Simulation summary

r2SCAN meta-GGA predicts that CoAlSi$_{2}$ [I-4m2] has a cell volume per atom of 14.2 A^3/atom.
r2SCAN+U predicts that BaCrF$_{4}$ [C2/m] has a cell volume per atom of 17.6 A^3/atom.
r2SCAN meta-GGA predicts that LiCoNiSi [F-43m] (no spin) has a formation enthalpy of -0.39 eV per atom.
r2SCAN+U+rVV10 gives potassium manganese oxide (KMnO2) [Pmmn, No. 59] a maximum local moment m$_{max}$ of 3.31 Bohr magnetons, a net magnetization of 0.00 T and a ferromagnetic stabilization energy relative to the lowest competing magnetic order of -57 meV per magnetic atom.
As measured, H2SO4 (C2/c) has a volume of 11.15 Å³/atom (diffraction). r2SCAN meta-GGA predicts that H$_{2}$SO$_{4}$ [C2/c] has a cell volume per atom of 11.1 A^3/atom.
DFT (PBEsol) gives Sc$_{2}$Ti$_{2}$As$_{3}$ [I2$_{1}$3] a computed bandgap of 0.00 eV.
r2SCAN meta-GGA predicts that VTeSe [P2$_{1}$/m] (remark: the magnetic order is undecided) has a maximum local moment m$_{max}$ of 1.47 Bohr magnetons, a net magnetization of 0.00 T, an abs((N_↑ − N_↓)/(N_↑ + N_↓)) at E$_{F}$ of 0.0 % and a ferromagnetic stabilization energy relative to the lowest competing magnetic order of -2 meV per magnetic atom.
r2SCAN+rVV10 gives Li3B2Cl9 [C2] a net magnetic moment μ of 0.00 μB/atom.